First-principles data

Crystal, Symmetry, Case, Theory, T_N (fit to magnetic configurations) [K], experiment
Ba₄Ru₃O₁₀, Cmce, transition: Néel, "r²SCAN fit to orders, Monte Carlo", 91, Néel temperature 105 K (roughly)